First-principles data

With HSE06@PBE, we obtain for the K2ClBr (110) surface (P4/mmm) (13.1 Å thick film) an ionization energy of 7.03 eV.
Calculations on the rhombohedral germanium monotelluride (11-20) surface (6.2 Å thick film) with DFT (PBEsol) yield an ionization energy of 4.77 eV.
Calculations on the (001) surface of rutile-type ZrO2 (P42/mnm) (9.7 Å film) with hybrid DFT (HSE06) yield an ionization energy of 7.06 eV.
Calculations on a sheet of BiSb3Te6 (Pm) (2 layers) with PBE+D3(BJ) yield an ionization energy of 4.74 eV.
With r²SCAN+D3(BJ), we obtain for a 2D sheet of Sb2SSeTe (R3m) (2L) (remark: doubtful) an ionization energy of 5.97 eV.
Calculations on the tetragonal hafnium dioxide (100) surface (7.0 Å thick film) with DFT (PBE) yield an ionization energy of 5.62 eV.
Calculations on a 2D sheet of epsilon-gallium(II) selenide (2L) with HSE06@PBE yield an ionization energy of 5.86 eV. Measurements on GaSe (P-6m2) find an ionisation energy of 5.4 eV (ultraviolet photoemission in ultrahigh vacuum).
Calculations on the β-platinum diiodide (001) surface (P21/c) (6.8 Å thick film) with HSE06@PBE yield an ionization energy of 6.11 eV.